Sr2GeO4 [I4/mmm], +2% (001) biaxial strain / r²SCAN / atomic volume 13.3 Å³ per atom
CuBrCl [P21/m] / rVV10 (remark: doubtful) / magnetic moment per atom 0.13 μ_B/atom
Sc3Al [I4/mmm] / LDA / DOS within ~0.2 eV of E_F 1.319 states/eV per atom / mean carrier speed at the Fermi energy 2.072 10⁵ m/s
Mg2Cd2SeTe3 [R3m] / MS1 / atomic volume 32.8 Å³ per atom
AlBNP [Pmm2], ε = +2.4% along [001], all other strain components zero / PET-MAD-S 1.6 (machine-learned potential) (remark: doubtful: it relaxed to a cell whose proportions differ from the given one's by over 8%) / strain energy per atom 6.392 meV per atom / uniaxial stress σ (positive in tension) 7.270 GPa
CuAl2Ta [P4/mmm] / r²SCAN / basal-plane ρ_e-ph at 300 K 7.966 μΩ-cm / phonon-induced electrical resistivity in the c direction at 300 K 6.704 μΩ-cm / electron-phonon interaction constant lambda 0.161 / electronic mean free path at T = 300 K 22.46 nm
Mo3ZrCN3 [P3m1] / r²SCAN / DOS within ~0.2 eV of E_F 0.368 states/eV per atom
Ti3Se5Te [P3m1] / r2SCAN+D3(BJ) / DOS within ~0.2 eV of E_F 0.291 states/eV per atom
chalcopyrite SnCdAs2, -0.5% (100) biaxial strain / HISS / computed E_gap 0.65 eV [experimental value: unstrained SnCdAs2 (I-42d): band gap = 0.26 eV]
In4AuPd [P4/mmm] / r²SCAN (remark: without LO-TO splitting) / highest-frequency Γ mode without LO–TO splitting 164 cm⁻¹
Bi2Pb3S6 [R-3m] / rVV10 (remark: without LO-TO splitting) / highest-frequency Γ mode without LO–TO splitting 237 cm⁻¹
Sr4TeSI2 [P2/m] / r2SCAN+SOC / computed E_gap 0.00 eV
ZnSc2GeO6 [R-3] / HSE06 / computed direct gap E_g,dir 5.803 eV
L12 Pd3Au / HISS / DOS within ~0.2 eV of E_F 0.688 states/eV per atom / mean carrier speed at the Fermi energy 4.359 10⁵ m/s
BeKP [P-6m2] / HSE06 (remark: without LO-TO splitting) / highest-frequency Γ mode without LO–TO splitting 620 cm⁻¹
GaS [R-3m], uniaxially strained by -1% along [0001] / r2SCAN+D3(BJ) / strain averaged over the two transverse directions 0.083 %